monoclinic Hf2TiC3 [P2/m, No. 10], -3.6% biaxial strain in the (001) plane by PET-OMat-S (machine-learned potential) => energy relative to the unstrained cell 50.82 meV/atom, mean in-plane stress, positive in tension -20.59 GPa
orthorhombic KNi3Sn3 [Pmmn, No. 59] by DFT (PBE) => net moment 0.00 μB/atom
rhombohedral Li2MgSnGe2 [R3m, No. 160], -0.8% biaxial strain in the (0001) plane by DFT (PBE) => strain normal to the (0001) plane 0.365 %
monoclinic FeCo2NiB2 [Cm, No. 8], +2% biaxial strain in the (001) plane by DFT (PBE) => lattice constant a 7.169 Å, lattice constant b 4.296 Å, lattice constant c 5.019 Å, density 7.805 g/cm³, mean distance to the nearest neighbour 2.083 Å, shortest distance from Ni to its first shell of neighbours 2.165 Å
L21 LuCu2In, at 10 GPa by DFT (PBE) => lattice constant a 6.378 Å, density 10.67 g/cm³, mean distance to the nearest neighbour 2.762 Å, shortest distance from In to its first shell of neighbours 2.762 Å, longest distance from In to its first shell of neighbours 2.762 Å, change in volume -8.611 %; vs measured: LuCu2In (MnCu2Al type, Fm-3m) at ambient pressure: a = 6.509 Å
rhombohedral Y2NP [R-3m, No. 166], +1.6% uniaxial strain along [1-100] by DFT (PBEsol) => lattice constant a 3.692 Å, lattice constant c 18.45 Å, density 5.152 g/cm³, mean distance to the nearest neighbour 2.553 Å, shortest distance from Y to its first shell of neighbours 2.491 Å, longest distance from Y to its first shell of neighbours 2.740 Å
rhombohedral SrAl2PbO6 [R32, No. 155] by DFT (PBE) (remark: doubtful: so small a gap may close between the k-points) => theoretical band gap 0.07 eV
monoclinic Ag [C2/m, No. 12] by CHGNet 0.3.0 (machine-learned potential) => volume 18.0 Å³/atom; vs measured: Ag (Fm-3m): volume = 16.87 Å³/atom (diffraction)
Ir2PtNiSi4 [Pm], on the lattice of Co2PtNiSi4 by WC (remark: doubtful: the k-mesh, or the interpolation on it, may be too coarse) => density of states within about 0.2 eV of the Fermi level 0.222 states/eV per atom
niccolite (NiAs), +0.75% uniaxial strain along [11-20] by DFT-LDA (remark: doubtful) => mean Fermi velocity 5.322 10⁵ m/s
trigonal Hg4SSeTe2 [P3m1, No. 156], +2.4% uniaxial strain along [0001] by Stillinger-Weber (force field) => energy relative to the unstrained cell 2.857 meV/atom, uniaxial stress, positive in tension 1.288 GPa
monoclinic MgZn2O3 [Cm, No. 8], +1.2% biaxial strain in the (100) plane by DFT-LDA => hole mass (harmonic mean over directions) 0.716 m_e
trigonal GaSc2BBi4 [P3m1, No. 156] by DFT (PBE) => volume 32.1 Å³/atom
hexagonal Hf2NbMoN4 [P-6m2, No. 187] by DFT (PBEsol) => lattice constant a 2.999 Å, lattice constant c 10.98 Å, density 11.68 g/cm³, mean distance to the nearest neighbour 2.194 Å, shortest distance from Nb to its first shell of neighbours 2.189 Å, longest distance from Nb to its first shell of neighbours 2.189 Å
GeSb2Te4, sheet, -0.5% uniaxial strain in its plane, at right angles to a shortest lattice vector by DFT (PBEsol) (remark: doubtful) => ionization energy 4.50 eV
NaSn [P4/mmm] by DFT (PBEsol) => volume 25.2 Å³/atom; vs measured: NaSn (I41/acd): volume = 29.85 Å³/atom (295 K, diffraction)
orthorhombic FeCoNi2 [Pmmm, No. 47] by SevenNet-0 (machine-learned potential) (remark: not the ground state) => volume 11.0 Å³/atom
trigonal Bi2InN3 [P-3m1, No. 164] by DFT (PBEsol) => volume 15.2 Å³/atom
orthorhombic RhPt2 [Immm, No. 71] by r2SCAN meta-GGA => density of states within about 0.2 eV of the Fermi level 1.888 states/eV per atom, mean Fermi velocity 3.567 10⁵ m/s
rhombohedral GaBN2 [R3m, No. 160], at 5 GPa by PET-OMat-S (machine-learned potential) => lowest optical phonon at the zone centre (negative if imaginary) 261.6 cm⁻¹
monoclinic Ti2GeSi3 [P2/c, No. 13], +1% biaxial strain in the (001) plane by r2SCAN meta-GGA => lattice constant a 4.886 Å, lattice constant b 8.410 Å, lattice constant c 4.932 Å, density 4.762 g/cm³, mean distance to the nearest neighbour 2.556 Å, shortest distance from Ti to its first shell of neighbours 2.564 Å
tetragonal TiSi3C4 [P-4m2, No. 115] by HSE06 hybrid DFT => theoretical band gap 1.92 eV
hexagonal HfZrMo2N4 [P-6m2, No. 187], -1% biaxial strain in the (0001) plane by DFT (PBE) => volume 11.0 Å³/atom
tetragonal Pt5ZnSi [P4/mmm, No. 123] by MACE-MPA-0 (machine-learned potential) => shear modulus (Hill average) 65.65 GPa, Young's modulus (Hill average) 177.0 GPa, elastic constant C11 262.7 GPa, elastic constant C12 174.6 GPa, elastic constant C13 149.5 GPa, elastic constant C33 274.8 GPa